Relaxed structures from a DFT study of Cd on Si's site in SiO2 (P3221)

They can include metastable forms and reference structures, such as a clean host or a free molecule. Learned potentials proposed many of the starting structures, and made any amorphous part.

A periodic cell (1 Cd, 48 O and 23 Si atoms, charge +2), relaxed in r2SCAN with forces of up to 0.19 eV/Å left:
72
Lattice="-4.9196 -8.521 0 -9.8392 0 0 0 0 -10.8317" pbc="T T T"
Si -11.007 -2.041 -10.772
O -11.956 -5.962 -10.313
O -9.501 -1.777 -10.252
O -7.051 -6.08 -10.165
O -4.574 -1.687 -10.205
O -7.011 -2.636 -9.907
O -9.495 -6.861 -9.677
O -4.562 -6.503 -9.635
O -2.125 -2.416 -9.516
Si -10.98 -6.512 -9.187
Si -8.422 -2.332 -9.205
Si -6.018 -6.412 -8.977
Si -3.624 -2.16 -8.988
O -11.445 -8.065 -8.696
O -12.984 -8.363 -8.517
O -8.986 -3.607 -8.408
O -6.42 -7.832 -8.301
O -4.207 -3.472 -8.27
O -8.179 -1.123 -8.023
O -10.846 -5.497 -7.922
O -3.584 -0.942 -7.872
O -6.031 -5.304 -7.799
Si -9.977 -4.251 -7.302
Si -7.394 -8.46 -7.208
Si -5.189 -4.093 -7.148
Cd -10.422 -8.28 -6.747
O -10.948 -3.119 -6.697
O -6.198 -2.985 -6.563
O -8.405 -7.323 -6.548
O -9.068 -4.824 -6.092
O -1.671 -0.643 -6.022
O -4.244 -4.614 -5.924
O -6.931 -0.601 -5.577
Si -11 -2.074 -5.461
Si -8.595 -6.165 -5.374
Si -6.332 -2.023 -5.246
O -9.595 -1.899 -4.731
O -4.772 -1.835 -4.713
O -7.215 -5.981 -4.613
O -12.122 -5.671 -4.508
Si -3.814 -5.256 -4.549
O -9.769 -6.772 -4.435
O -2.257 -2.628 -4.392
O -4.72 -6.481 -4.062
O -7.168 -2.784 -4.093
Si -3.66 -2.326 -3.694
Si -11.104 -6.508 -3.539
Si -6.229 -6.522 -3.464
Si -8.628 -2.378 -3.528
O -4.166 -3.97 -3.295
O -6.652 -7.987 -2.973
O -11.698 -7.897 -3.026
O -9.216 -3.732 -2.89
O -3.515 -1.348 -2.43
O -8.539 -1.229 -2.393
O -6.205 -5.413 -2.272
O -10.889 -5.586 -2.243
Si -5.115 -4.313 -1.856
Si -2.64 -0.119 -1.792
Si -7.627 -0.032 -1.819
Si -10.042 -4.348 -1.662
O -5.758 -2.941 -1.389
O -8.47 -7.449 -1.186
O -13.483 -7.428 -1.122
O -11.026 -3.249 -1.012
O -4.053 -4.854 -0.8
O -6.588 -0.573 -0.697
O -1.697 -0.687 -0.627
O -9.026 -4.913 -0.54
Si -3.607 -6.221 -0.058
Si -5.981 -1.941 -0.12
Si -8.486 -6.334 -0.006

A periodic cell (1 Cd, 48 O and 23 Si atoms, charge +1, atomic moments summing to 0.8 μB), relaxed in r2SCAN with forces of up to 0.27 eV/Å left:
72
Lattice="-4.9196 -8.521 0 -9.8392 0 0 0 0 -10.8317" pbc="T T T"
Si -13.406 -6.23 -10.793
Si -10.923 -2.036 -10.778
O -11.905 -5.793 -10.39
O -4.53 -1.808 -10.277
O -6.904 -5.963 -10.238
O -9.43 -1.837 -10.199
O -9.394 -6.56 -9.769
O -6.968 -2.676 -9.781
O -2.079 -2.474 -9.589
O -4.488 -6.489 -9.49
Si -10.924 -6.471 -9.288
Si -8.432 -2.498 -9.142
O -11.471 -7.922 -8.964
Si -3.569 -2.2 -9.038
Si -6 -6.332 -8.943
O -8.995 -3.852 -8.489
O -6.554 -7.69 -8.265
O -4.111 -3.516 -8.286
O -3.549 -0.983 -7.989
O -8.852 -0.236 -7.979
O -10.932 -5.521 -7.924
O -6.036 -5.187 -7.786
O -8.363 -1.489 -7.769
Si -10.003 -4.338 -7.308
Si -7.539 -8.437 -7.233
Si -5.131 -4.015 -7.144
Cd -11.677 -7.988 -6.95
O -10.882 -3.104 -6.739
O -8.589 -7.409 -6.551
O -6.043 -2.81 -6.568
O -9.133 -4.896 -6.067
O -1.741 -0.646 -6.083
O -4.227 -4.578 -5.897
Si -10.981 -2.036 -5.523
Si -8.658 -6.277 -5.4
O -6.813 -0.498 -5.26
Si -6.191 -1.944 -5.182
O -9.563 -1.771 -4.823
O -7.202 -6.099 -4.738
O -4.678 -1.835 -4.579
O -12.102 -5.74 -4.545
Si -3.781 -5.255 -4.541
O -2.171 -2.65 -4.398
O -9.71 -6.766 -4.278
O -4.694 -6.494 -4.1
O -7.135 -2.77 -4.149
Si -6.226 -6.554 -3.556
Si -3.539 -2.358 -3.625
Si -8.6 -2.307 -3.633
Si -11.082 -6.495 -3.489
O -4.086 -4.007 -3.249
O -9.257 -3.662 -3.069
O -6.589 -8.014 -2.997
O -11.688 -7.829 -2.876
O -6.225 -5.417 -2.39
O -8.529 -1.199 -2.447
O -10.911 -5.479 -2.26
O -3.37 -1.401 -2.346
Si -5.14 -4.368 -1.856
Si -9.961 -4.282 -1.774
Si -2.532 -0.114 -1.764
Si -7.636 -0.049 -1.745
O -5.826 -3.027 -1.364
O -8.348 -7.432 -1.17
O -10.899 -3.184 -1.069
O -13.483 -7.496 -0.967
O -4.141 -4.944 -0.774
O -8.806 -4.827 -0.787
O -6.606 -0.684 -0.683
O -1.561 -0.645 -0.601
Si -8.346 -6.209 -0.09
Si -5.988 -2.023 -0.08

A periodic cell (48 O and 24 Si atoms), relaxed in DD-RSH-CAM with forces of up to 0.16 eV/Å left:
72
Lattice="-4.9196 -8.521 0 -9.8392 0 0 0 0 -10.8317" pbc="T T T"
O -12.059 -6.016 -10.121
O -7.143 -6.025 -10.148
O -9.605 -1.753 -10.129
O -4.674 -1.799 -10.15
O -9.599 -6.737 -9.751
O -4.684 -6.704 -9.726
O -7.146 -2.454 -9.727
O -2.211 -2.487 -9.734
Si -10.995 -6.487 -9.034
Si -6.091 -6.449 -9.033
Si -8.55 -2.208 -9.025
Si -3.616 -2.219 -9.039
O -11.476 -7.841 -8.352
O -6.564 -7.782 -8.309
O -9.038 -3.552 -8.332
O -4.084 -3.547 -8.302
O -5.972 -5.286 -7.953
O -3.485 -1.051 -7.966
O -10.845 -5.364 -7.915
O -8.42 -1.07 -7.92
Si -12.409 -8.497 -7.239
Si -7.495 -8.496 -7.233
Si -9.946 -4.251 -7.225
Si -5.041 -4.224 -7.225
O -13.321 -7.386 -6.562
O -8.434 -7.425 -6.525
O -10.885 -3.176 -6.522
O -5.957 -3.122 -6.537
O -9.016 -4.93 -6.122
O -4.157 -4.931 -6.106
O -1.665 -0.685 -6.138
O -6.585 -0.65 -6.115
Si -8.565 -6.284 -5.423
Si -3.648 -6.279 -5.433
Si -6.099 -1.996 -5.422
Si -1.186 -2.025 -5.429
O -7.161 -6.055 -4.715
O -12.093 -6.001 -4.716
O -9.623 -1.765 -4.727
O -4.699 -1.739 -4.718
O -4.697 -6.77 -4.342
O -9.635 -6.725 -4.33
O -7.159 -2.464 -4.33
O -2.246 -2.468 -4.326
Si -11.036 -6.469 -3.621
Si -6.093 -6.507 -3.628
Si -8.566 -2.218 -3.629
Si -3.646 -2.211 -3.621
O -6.562 -7.85 -2.919
O -11.519 -7.813 -2.925
O -9.041 -3.569 -2.936
O -4.142 -3.552 -2.928
O -5.945 -5.366 -2.528
O -10.89 -5.334 -2.515
O -8.43 -1.084 -2.516
O -3.498 -1.083 -2.508
Si -7.488 -8.52 -1.813
Si -9.953 -4.252 -1.824
Si -5.03 -4.278 -1.824
Si -7.484 -0.012 -1.816
O -13.314 -7.473 -1.058
O -8.403 -7.422 -1.121
O -10.856 -3.156 -1.112
O -5.962 -3.232 -1.075
O -4.072 -4.971 -0.756
O -6.533 -0.728 -0.763
O -9.027 -4.943 -0.73
O -1.658 -0.681 -0.7
Si -13.455 -6.291 0
Si -8.545 -6.281 -0.022
Si -6.084 -2.053 -0.009
Si -11.002 -2.022 -0.006

A periodic cell (1 Cd, 48 O and 23 Si atoms, charge +3, net moment 1 μB), relaxed in HSE06 with forces of up to 0.23 eV/Å left:
72
Lattice="-4.9196 -8.521 0 -9.8392 0 0 0 0 -10.8317" pbc="T T T"
Si -8.511 -6.405 -10.804
Si -10.976 -2.043 -10.752
O -11.972 -5.974 -10.304
O -9.505 -1.699 -10.169
O -4.57 -1.649 -10.193
O -7.092 -6.122 -10.126
O -7.011 -2.547 -9.915
O -4.577 -6.561 -9.722
O -9.536 -6.926 -9.648
O -2.114 -2.385 -9.507
Si -10.985 -6.455 -9.171
Si -8.392 -2.254 -9.166
Si -5.999 -6.451 -9.009
Si -3.608 -2.137 -8.999
O -11.5 -7.981 -8.556
O -12.903 -8.295 -8.411
O -8.929 -3.522 -8.356
O -6.364 -7.86 -8.296
O -4.19 -3.448 -8.285
O -10.824 -5.413 -7.954
O -8.044 -1.052 -7.963
O -5.969 -5.338 -7.836
O -3.563 -0.932 -7.849
Si -9.942 -4.204 -7.302
Si -7.339 -8.458 -7.201
Si -5.152 -4.121 -7.196
Cd -10.28 -8.395 -6.772
O -10.924 -3.103 -6.673
O -6.207 -3.023 -6.612
O -8.367 -7.336 -6.538
O -9.036 -4.822 -6.118
O -1.631 -0.63 -6.009
O -4.256 -4.577 -5.925
O -7.016 -0.714 -5.736
Si -8.618 -6.167 -5.385
Si -11.015 -2.071 -5.443
Si -6.354 -2.184 -5.256
O -9.637 -1.905 -4.66
O -4.87 -1.784 -4.708
O -9.858 -6.797 -4.545
O -7.299 -5.954 -4.541
O -12.173 -5.644 -4.491
Si -3.86 -5.233 -4.545
O -2.341 -2.608 -4.448
O -4.783 -6.45 -4.095
O -7.231 -2.811 -4.101
Si -3.71 -2.305 -3.709
Si -11.137 -6.504 -3.575
Si -8.678 -2.405 -3.471
Si -6.267 -6.504 -3.44
O -4.217 -3.936 -3.314
O -11.722 -7.941 -3.154
O -6.668 -7.976 -2.97
O -9.23 -3.761 -2.841
O -3.541 -1.333 -2.459
O -8.506 -1.252 -2.366
O -10.877 -5.638 -2.255
O -6.201 -5.409 -2.244
Si -7.591 -0.028 -1.865
Si -5.12 -4.304 -1.843
Si -2.634 -0.139 -1.797
Si -10.044 -4.408 -1.622
O -5.751 -2.929 -1.378
O -13.424 -7.395 -1.205
O -8.475 -7.515 -1.145
O -10.979 -3.295 -0.936
O -4.028 -4.84 -0.821
O -6.527 -0.531 -0.751
O -1.662 -0.736 -0.681
O -9.044 -4.992 -0.512
Si -3.598 -6.225 -0.106
Si -5.963 -1.901 -0.134

A periodic cell (1 Cd, 48 O and 23 Si atoms, charge +2), relaxed in HSE06 with forces of up to 0.39 eV/Å left:
72
Lattice="-4.9196 -8.521 0 -9.8392 0 0 0 0 -10.8317" pbc="T T T"
Si -8.523 -6.364 -10.83
Si -10.982 -2.025 -10.767
O -12.02 -5.909 -10.312
O -9.503 -1.729 -10.206
O -4.594 -1.726 -10.192
O -7.114 -6.108 -10.115
O -7.036 -2.665 -9.96
O -9.573 -6.863 -9.696
O -4.613 -6.513 -9.655
O -2.122 -2.411 -9.535
Si -11.029 -6.437 -9.199
Si -8.397 -2.29 -9.194
Si -6.045 -6.405 -8.959
Si -3.612 -2.177 -8.999
O -11.537 -7.98 -8.69
O -12.941 -8.321 -8.552
O -8.957 -3.553 -8.38
O -4.162 -3.479 -8.25
O -6.411 -7.811 -8.239
O -8.056 -1.085 -8.056
O -10.864 -5.415 -7.963
O -3.572 -0.94 -7.898
O -6.028 -5.273 -7.811
Si -9.958 -4.224 -7.308
Si -7.398 -8.468 -7.183
Si -5.166 -4.09 -7.144
Cd -10.4 -8.45 -6.886
O -10.919 -3.108 -6.669
O -6.147 -2.96 -6.559
O -8.456 -7.379 -6.533
O -9.066 -4.864 -6.127
O -1.692 -0.663 -6
O -4.249 -4.642 -5.92
O -6.847 -0.586 -5.558
Si -8.624 -6.198 -5.384
Si -10.988 -2.076 -5.435
Si -6.3 -2.022 -5.224
O -7.218 -6.012 -4.665
O -9.589 -1.865 -4.706
O -4.75 -1.86 -4.679
O -12.139 -5.692 -4.515
Si -3.825 -5.274 -4.54
O -9.763 -6.746 -4.389
O -2.233 -2.651 -4.37
O -4.739 -6.488 -4.052
O -7.173 -2.783 -4.107
Si -3.632 -2.347 -3.676
Si -11.112 -6.492 -3.533
Si -6.258 -6.521 -3.486
Si -8.617 -2.367 -3.52
O -4.154 -3.99 -3.294
O -6.679 -7.975 -2.975
O -11.686 -7.88 -3.003
O -9.206 -3.717 -2.886
O -3.484 -1.376 -2.411
O -8.507 -1.226 -2.386
O -10.918 -5.546 -2.253
O -6.247 -5.397 -2.312
Si -5.141 -4.324 -1.885
Si -2.631 -0.129 -1.786
Si -7.606 -0.029 -1.806
Si -10.029 -4.345 -1.666
O -5.751 -2.938 -1.423
O -8.479 -7.495 -1.154
O -13.478 -7.448 -1.105
O -10.979 -3.239 -0.99
O -4.108 -4.878 -0.818
O -6.565 -0.58 -0.694
O -9.019 -4.947 -0.566
O -1.663 -0.682 -0.641
Si -3.652 -6.228 -0.065
Si -5.985 -1.967 -0.138
